## InGeSb2 (#166)
PET-OMat-S (machine-learned potential) results
remark: without LO-TO splitting
maximum zone-center phonon frequency (no LO-TO splitting): 104 cm^-1

## Zn2HgMg3Te6 (#156)
r2SCAN results
calculated bandgap energy: 1.14 eV

## Sn5Ag (#65)
PET-OMat-S (machine-learned potential) results
shear modulus (VRH average): 8.83 GPa
polycrystalline Young's modulus (Hill): 25.02 GPa
ν_H: 0.417
longitudinal sound speed in the polycrystalline material: 2.897 km/s
polycrystalline transverse sound velocity: 1.090 km/s
θ_D from the mean sound velocity: 124.1 K

## 3R-AlAgO2
SCAN+rVV10 results
mean atomic volume: 10.9 Å³/atom
observed: AlAgO2 (P63/mmc): volume = 11.09 Å³/atom (diffraction)